{"formula": "Al2SeS", "sg": "R3m", "case": "sheet, 2 layers", "xc": "r2SCAN+D4", "IP [eV]": 6.06}
{"formula": "wurtzite cadmium(II) sulfide", "case": "(10-10) slab, 10.7 Å film", "xc": "GGA-PBE", "IP [eV]": 5.89, "experiment": "CdS (P63mc): ionisation energy = 7.26 eV (photoemission)"}